Computed values

When Mg3Y3Hg3TlIn2 (space group Imm2, #44) is calculated with PBEsol, the volume is 23 Å³/atom. We ran PBEsol on Co5Fe (space group Cmmm, #65) and found that its volume is 11 Å³/atom. We ran HSE06 on Sc4AuAg2Cd (space group R-3m, #166) and found that its volume is 20 Å³/atom. When Y4O4IBr3 (space group I4mm, #107) is calculated with rev-vdW-DF2, the volume is 21 Å³/atom. When Cu6Hf2TaAs6 (space group P-31m, #162) is calculated with r2SCAN, the volume is 17 Å³/atom. We ran r2SCAN-L on BaAg2SbSi (space group I4mm, #107) and found that its volume is 25 Å³/atom. When Nb4RuCo4Ni (space group P4/mmm, #123) is calculated with PET-OMat-S (machine-learned potential), the volume is 14 Å³/atom. When Cs4InCuAs2 (space group C2/m, #12) is calculated with r2SCAN, the volume is 37 Å³/atom. We ran r2SCAN on InGa4P2As3 (space group Imm2) and found that its volume is 23 Å³/atom. When RuPdCo (space group P3m1, #156) is calculated with PBEsol, the volume is 13 Å³/atom. We ran MACE-MPA-0 (machine-learned potential) on Fe3Co3Pd2 (space group P4mm, #99) (at 6 GPa) and found that its volume is 12 Å³/atom. We ran PBEsol on NbSn (space group I4/mmm, #139) (-0.8% uniaxial strain along [001]) and found that its volume is 22 Å³/atom. We ran PBEsol on MnRhCoGe (space group F-43m, #216) (+1% uniaxial strain along [111]) and found that its volume is 13 Å³/atom. When Ga3PAsSb (space group P3m1, #156) is calculated with r2SCAN, the volume is 24 Å³/atom. We ran r2SCAN on Zr2TiSi2 (space group P4/mbm, #127) and found that its volume is 18 Å³/atom. When ZrTi5AlAs2 (space group Amm2, #38) is calculated with PET-MAD-S 1.6 (machine-learned potential), the volume is 17 Å³/atom. We ran HSE06 on rock-salt TlCl (space group Fm-3m, #225) (-1% biaxial strain in the (110) plane) and found that its volume is 34 Å³/atom. When unstrained TlCl (Pm-3m) is measured, the volume is 29.68 Å³/atom (diffraction). When TiV2SnS8 (space group P2/m, #10) is calculated with rVV10, the volume is 20 Å³/atom. When EuRh2 (space group Fd-3m) (-2.4% biaxial strain in the (001) plane) is calculated with PBEsol, the volume is 17 Å³/atom. In experiments on unstrained EuRh2 (Fd-3m), the volume is 17.73 Å³/atom (diffraction). When Ta2Nb3Hg (space group Cmmm, #65) is calculated with vdW-DF-C09, the volume is 18 Å³/atom. When LaAgGe2Al (space group I-4m2, #119) is calculated with r2SCAN, the volume is 21 Å³/atom. We ran PET-OMat-S (machine-learned potential) on Zr4V2Ge5 (space group Ibam, #72) and found that its volume is 17 Å³/atom. We ran PET-OMat-S (machine-learned potential) on PbZn3S3Te (space group R3m, #160) and found that its volume is 25 Å³/atom. When Ti2Ag (space group I4/mmm, #139) (-0.75% uniaxial strain along [001]) is calculated with r2SCAN, the volume is 17 Å³/atom.